Computed values

formula  symmetry  system  functional  result  measured
tetragonal Sr₂GaNbO₆  I4/m  -  r2SCAN  average volume per atom 12.3 Å³/atom  -
Ni8O7  Fm-3m  -  r2SCAN  net spin moment 0.00 Bohr magnetons per atom  -
monoclinic UO₂(SO₄) (uranyl sulfate)  C2/m  -  r²SCAN+rVV10  formation energy from the elements -2.34 eV/atom  UO2(SO4) (phase not stated): formation enthalpy = -1845.1 kJ/mol, or -2.3904 eV/atom (298.15 K)
triclinic Nb₂TeSe₃I₄  P1̄  -  r²SCAN+rVV10  energy relative to competing phases 19 meV per atom  -
(1 0 0) orthorhombic Ga₃BAs₄ surface  Pmn2₁  -  r2SCAN  γ_surf 0.66 J/m^2  -
fluorite-type LuH2  Fm-3m  -  r2SCAN  average volume per atom 10.4 Å³/atom  volume = 10.62 Å³/atom (diffraction)
Ba3Sr9Bi4I12  Pm-3n  -  r²SCAN+rVV10  density 4.77 g/cm^3; atomisation energy per atom 3.56 eV/atom  -
orthorhombic ZrTa₂C₃  Immm  Hᵢ  r2SCAN  E_b of one added H atom -1.66 eV; ΔV on adding one H atom 3.3 Å3; change in the cell's net magnetic moment due to a single hydrogen interstitial 0.00 μ_B  -
tetragonal MgCdSe₂  P4̄m2  Agᵢ  r²SCAN+rVV10  change in the cell's net magnetic moment due to a single silver interstitial 0.00 μ_B  -
Hf4NbC4N  Cm  -  r2SCAN  net spin moment 0.00 Bohr magnetons per atom  -
(1 1̄ 0) triclinic GdZn₇TiV₁₅O₄₈ surface  P1  -  r2SCAN  γ_surf 0.67 J/m^2  -
cubic LiFeAl₄O₈  F4̄3m  -  r²SCAN+U  bulk modulus K 191 GPa  -
RuIrTe4  P21/c  -  r²SCAN+rVV10  bulk modulus K 126 GPa  -
Ta2NbN3  Cmcm  -  r2SCAN  average volume per atom 10.6 Å³/atom  -
hexagonal TiNb₂S₆  P6₃/mcm  -  r²SCAN+rVV10  average volume per atom 19.4 Å³/atom  -
RbBa2BiO  P4/mmm  -  HSE06  calculated E_g^dir 0.52 eV; calculated band gap with SOC 0.00 eV  -
cubic PbIn₂O₄  Fd3̄m  -  r2SCAN  average volume per atom 15.2 Å³/atom  -
monoclinic BiNb₁₁Te₁₆  Pm  -  r2SCAN  calculated VBM–CBM gap 0.00 eV  -
Na3Al13Te20  R3  -  r²SCAN+rVV10  net spin moment 0.00 Bohr magnetons per atom  -
rhombohedral MgZr₃C₂N₂  R3̄m  -  r2SCAN  modulus of rigidity 146 GPa; Young's modulus of elasticity 354 GPa  -
monoclinic ZnF₂ (zinc fluoride)  P2₁/m  -  HSE06  calculated VBM–CBM gap 6.19 eV  ZnF2 (P42/mnm): band gap = 7.0 eV
Nb4Al  Fmmm  (115) surface  r2SCAN  vacuum work function 4.44 eV  -
tetragonal Na₅Fe₄(AsO₄)₅(SeO₄)  I4̄c2  -  HSE06  calculated VBM–CBM gap 3.75 eV  -
cubic Ca₃MgSe₄  Pm3̄m  compare: mixture  RPBE  volume calculated with the RPBE functional 26.21 Å³/atom; E_form (GGA-RPBE) -1.715 eV/atom  -